BiSBr (Pnma): theory against experiment

Highest zone-center phonon (calculated without LO-TO splitting): calculated: r²SCAN+rVV10 290 cm⁻¹ | expt.: 287 cm⁻¹ (at room temperature, by Raman spectroscopy, on crystals)
Band gap: calculated: DD-r²SCANH with spin-orbit coupling 2.36 eV; HSE06 2.63 eV; rev-vdW-DF2 1.86 eV; G0W0 with spin-orbit coupling 2.32 eV; r²SCAN+rVV10 2.01 eV; HSE06+D3 2.63 eV; r²SCAN 2.36 eV; DD-RSH-CAM with spin-orbit coupling 2.29 eV; PBE+D3 1.55 eV; r²SCAN+D4 1.97 eV | expt.: 1.88 eV (SbSI type)
Formation energy: calculated: rev-vdW-DF2 -0.556 eV/atom; PBE+D3 -0.55 eV/atom; PBE -0.554 eV/atom; r²SCAN -0.639 eV/atom; HSE06+D3 -0.619 eV/atom; r²SCAN+rVV10 -0.625 eV/atom; r²SCAN+D4 -0.642 eV/atom | expt.: -168.2 kJ/mol, or -0.5811 eV/atom (formation enthalpy, powder, 298 K, decomposition pressure measurements); -168 kJ/mol, or -0.581 eV per atom (formation enthalpy, give or take 0.02, at 298 K, from decomposition pressures)
Density: calculated: r²SCAN+D4 5.71 g/cm³; rev-vdW-DF2 5.93 g/cm³; PBE+D3 5.93 g/cm³; HSE06+D3 6.87 g/cm³; r²SCAN+rVV10 6.1 g/cm³; r²SCAN 6.16 g/cm³ | expt.: 6.83 g/cm³ (298 K, X-ray)
Volume: calculated: PBE+D3 29.98 Å³/atom; rev-vdW-DF2 29.98 Å³/atom; r²SCAN+D4 29.5 Å³/atom; HSE06+D3 25.84 Å³/atom; r²SCAN 28.84 Å³/atom; r²SCAN+rVV10 29.13 Å³/atom | expt.: 26.00 Å³/atom (diffraction)